Calculated properties

When FeNi3 (Cu3Au type, Pm-3m) is measured, the saturation moment per atom is 1.2 μB (0 K, ordered state). We ran r2SCAN on FeNi3 [I4/mmm, No. 139] and found that its net magnetic moment μ is 1.27 μ_B/atom.
In the lab, InVO4 (Cmcm) shows a volume of 13.53 Å³/atom (diffraction). When indium orthovanadate [Pnc2, No. 30] is calculated with r2SCAN+D3(BJ)-ATM, the atomic volume is 11.3 Å3/atom.